hexagonal MoVS2Te2 (P-6m2, hexagonal), Al_Mo, site fraction 1/4 by PBE+D3(BJ) -> lattice constant a 3.321 Å, lattice constant c 12.68 Å, mean distance from the doped site to its 6 nearest neighbours 2.434 Å, change in volume per atom 0.639 %
LiF (Fm-3m) by PET-OMAD-S+D3(BJ) (machine-learned potential) -> volume 7.7 Å³/atom; vs experiment: volume = 8.17 Å³/atom (diffraction)
trigonal GaAl5P3As3 (P3m1, trigonal), O_P (site 1 of 3), site fraction 1/9 by B3LYP (remark: doubtful: the cells may be in different spin or electronic states, so their differences needn't come from the stated change) -> theoretical widest gap near the Fermi level 0.456 eV
rhombohedral BiSbSe2Te (R3m, rhombohedral), nanosheet, 3 monolayers by r2SCAN+rVV10 -> ionization energy 5.57 eV